DFT results

Q: What does MACE-MPA-0 (machine-learned potential) give for Na3Ba3P2Sb [P-62m]?
A: The heat of formation is -0.8 eV/atom.

Q: What does MS0 give for Pb3GeSe8 [P2/m]?
A: The electronic density of states near the Fermi level (within about 0.4 eV) is 0.487 states/eV per atom.

Task: estimate the r²SCAN result for ZnTeO₄ [#13] (biaxial ε_∥ = +1.2%, (010) plane).
Answer: mean atomic volume 11 Å3/atom

Task: estimate the GGA-PBEsol result for NaAgMgSnS₄ [#82].
Answer: Hill-averaged shear modulus G_H 12.48 GPa, isotropic Young's modulus in the Voigt–Reuss–Hill (VRH) scheme 34.36 GPa, C11 52.41 GPa, C12 42.62 GPa and C13 40.73 GPa

Task: estimate the rigid-ion Morse (force field) result for CaZnO₂ [#166] (remark: doubtful: it relaxed to a cell whose proportions differ from the given one's by over 8%).
Answer: lowest ω_opt(Γ) (< 0 if imaginary) -109.8 cm^-1

Q: What does GGA-PBEsol give for Mg₂SeTe [#160] (biaxial ε_∥ = -1.2%, (0001) plane) (remark: without LO-TO splitting)?
A: The ω_max(Γ) is 302 cm^-1.

Task: estimate the rVV10 result for Ni₂InF₈ [#12] (remark: not the ground state; doubtful).
Answer: Hill-averaged shear modulus G_H 27.94 GPa, isotropic Young's modulus in the Voigt–Reuss–Hill (VRH) scheme 74.50 GPa and ν (Hill average) 0.333

Task: estimate the r²SCAN result for Sr3SiO [Imma].
Answer: heat of formation -1.5 eV/atom

Experimentally, unstrained WS2 (P63/mmc) has a smallest direct gap of 1.97 eV (spectroscopic ellipsometry).
Task: estimate the rev-vdW-DF2 result for tungsten disulfide (WS₂) [#194] (in the unit cell of WSe₂).
Answer: calculated E_g (direct) 1.380 eV

Q: What does r²SCAN give for AlNiP [#187]?
A: The lowest ω_opt(Γ) (< 0 if imaginary) is 121.0 cm^-1.

Task: estimate the optB88-vdW result for YCu₅Sb [#123] (remark: doubtful: it includes the strain energy of another functional's geometry).
Answer: heat of formation 0.1 eV/atom

Q: What does LDA give for WPdNi₄ [#216]?
A: The electronic density of states near the Fermi level (within about 0.2 eV) is 0.784 states/eV per atom.

Task: estimate the GGA-PBEsol result for Pb₃SSeTe [#156].
Answer: crystallographic density D_x 6.362 g/cm³, average nearest-neighbour interatomic distance 2.867 Å, a 4.232 Å, cell length c 14.47 Å and mean bond length between the Pb site and its 4 nearest neighbours 2.984 Å

Task: estimate the GGA-PBEsol result for B₂PAs [#115] (strained +4.5% in shear between [100] and [001]).
Answer: E_strained − E_unstrained 13.16 meV per atom and shear component of the stress tensor 7.453 GPa

Task: estimate the HSE result for AuCuGa₂O₄ [#187].
Answer: mean atomic volume 12 Å3/atom

Q: What does BEEF-vdW give for Mo₂Ge [#139]?
A: The ab-plane ρ × λ is 9.637 10⁻¹⁶ Ω m² and the bulk resistivity × MFP, c direction is 9.605 10⁻¹⁶ Ω m².

Q: What does HSE give for tin ditelluride (SnTe₂) [#194] (in the unit cell of TiTe₂)?
A: The calculated band gap is 0.0 eV.

Task: estimate the PET-MAD-S 1.6 (machine-learned potential) result for InB₃As₂Sb₂ [#160].
Answer: Hill-averaged shear modulus G_H 52.74 GPa, isotropic Young's modulus in the Voigt–Reuss–Hill (VRH) scheme 131.8 GPa, C11 159.4 GPa, C12 41.00 GPa, C13 45.60 GPa and C33 214.4 GPa

Task: estimate the r2SCAN+D3(BJ)-ATM result for ZnSc₂SeS₃ [#8].
Answer: m_e* 1.63 m₀

Task: estimate the GW (G₀W₀@HSE06) result for Rb₂LiAlF₆ [#225].
Answer: calculated band gap 12.3 eV

Task: estimate the GGA-PBEsol result for Ni₆Au₃ZnCu₂ [#12].
Answer: bulk modulus K 194 GPa

Experimentally, ZnGa2Te4 (I-4) has a density of 5.67 g/cm³ (defect chalcopyrite, structure uncertain) and a = 5.937, c = 11.87 Å (defect chalcopyrite, 298 K, structure type marked uncertain).
Task: estimate the GGA-PBEsol result for defect chalcopyrite zinc gallium telluride [#82].
Answer: crystallographic density D_x 5.734 g/cm³, average nearest-neighbour interatomic distance 2.635 Å, a 5.929 Å, cell length c 11.78 Å and average distance from Ga to its 4 nearest neighbors 2.637 Å

Task: estimate the GGA-PBEsol result for W₄Ti₃ [#160].
Answer: bulk modulus K 218 GPa

Task: estimate the PET-OMat-S (machine-learned potential) result for BeHg₂Zn₂Te₅ [#160].
Answer: C44 17.57 GPa, ν (Hill average) 0.300, polycrystalline longitudinal sound velocity 3.178 km/s, polycrystalline shear wave velocity 1.698 km/s and elastic Debye temperature θ_D 179.8 K